DFT results

NbHf2Se2Te4 in P3m1; r2SCAN+rVV10; V/N: 28.5 Å^3/atom
NbMoS₄ in Pmmn, no. 59, on the lattice of MoReS4; rVV10; density of states N(E) averaged over approximately EF ± 0.4 eV: 0.555 states/eV per atom; Voigt–Reuss–Hill shear modulus: 29.11 GPa; Young's modulus E in the Hill approximation: 75.84 GPa; Poisson's ratio from the Hill-averaged bulk and shear moduli: 0.302
Ge₆SiC in P3m1, no. 156, -3.6% biaxial strain in the (0001) plane, other dimensions held; r2SCAN; average nearest-neighbor distance: 2.218 Å; d_min(C–first shell): 1.976 Å; longest C bond length in the first coordination shell: 1.976 Å
Al₂Ga₄N₅Sb in Cm, no. 8; PET-OMAD-S (machine-learned potential) (remark: doubtful: it relaxed to a cell whose proportions differ from the given one's by over 8%); formation enthalpy: -0.43 eV/atom
Li₇Pt in Fm-3m, no. 225; RPA@r2SCAN; formation enthalpy: -0.14 eV/atom
Cd₂PbSeTe₂ in P3m1, no. 156; SevenNet-0 (machine-learned potential); B0: 32 GPa
Zn₃BeS₄ in P-43m, no. 215; HSEsol; V/N: 17.9 Å^3/atom
In₂CdCu₂Se₅ in Cm, no. 8, +0.8% biaxial strain in the (001) plane; HSE06; calculated lowest direct band-gap energy E_dir: 0.627 eV; strain energy: 0.679 meV/atom; mean in-plane normal stress in the tension-positive convention: 0.526 GPa
K₂SiAsP in Ima2, no. 46, -2.4% uniaxial strain along [001], other dimensions held; HSE06; average nearest-neighbor distance: 2.722 Å; d_min(As–first shell): 2.368 Å; longest As bond length in the first coordination shell: 2.368 Å
Ga₄Al₂SbPAs₄ in Cm, no. 8; HSE06; formation enthalpy: -0.46 eV/atom
ZrTiO₄ in C2/m, no. 12, +1.5% uniaxial strain along [001]; PBEsol; calculated lowest direct band-gap energy E_dir: 3.427 eV [experimental value: unstrained ZrTiO4 (alloy, Pbcn): band gap = 3.65 eV (diffuse reflectance at room temperature)]
GeSb2Te4, sheet, +2% uniaxial strain along a shortest lattice vector; HSE06@PBE (remark: doubtful); E_vac − E_CBM: 4.64 eV
C₁₀H₁₀O₄Se₂ in P-1, no. 2; HSE06+D3; crystallographic density Dx: 2.137 g/cm^3; average nearest-neighbor distance: 1.183 Å; cell length a: 5.532 Å; length of lattice vector b: 6.819 Å; lattice constant c: 7.854 Å; ⟨dNN⟩ (Se site, 2-fold coordination): 1.921 Å
AlAuGeSe₄ in I-4, no. 82; TASK; calculated lowest direct band-gap energy E_dir: 1.826 eV
CuBaPS₄ in I-4, no. 82; PBEsol (remark: without LO-TO splitting); highest optical phonon frequency at Γ: 511 1/cm
In₄SnSe₇ in P-3m1, no. 164; r2SCAN+rVV10 (remark: without LO-TO splitting); highest optical phonon frequency at Γ: 203 1/cm
Au₅V₄Nb in P4/mmm, no. 123; PET-OMat-S (machine-learned potential); V/N: 16.2 Å^3/atom
HfZrTi2O8 in P422; SevenNet-l3i5 (machine-learned potential); formation enthalpy: -3.20 eV/atom
IrRu₂O₆ in P-3m1, no. 164; r2SCAN+rVV10 (remark: doubtful: it includes the strain energy of another functional's geometry); formation enthalpy: -0.94 eV/atom
TaHgAgLiTe₄ in P222, no. 16; r2SCAN; crystallographic density Dx: 5.433 g/cm^3; average nearest-neighbor distance: 2.730 Å; cell length a: 6.171 Å; length of lattice vector b: 6.622 Å; lattice constant c: 7.530 Å; ⟨dNN⟩ (Hg site, 4-fold coordination): 2.982 Å
NaHgN3O6 in R3; MACE-MPA-0 (machine-learned potential); V/N: 16.3 Å^3/atom
In₂NaBr₃ in Immm, no. 71; PBEsol (remark: without LO-TO splitting); highest optical phonon frequency at Γ: 147 1/cm
K₄Au₂PBi in Amm2, no. 38; PET-OMAD-S (machine-learned potential); B0: 19 GPa
Te₂SeSO₈ in Cm, no. 8, -0.5% uniaxial strain along [010]; GLLB-SC; calculated energy band gap: 4.95 eV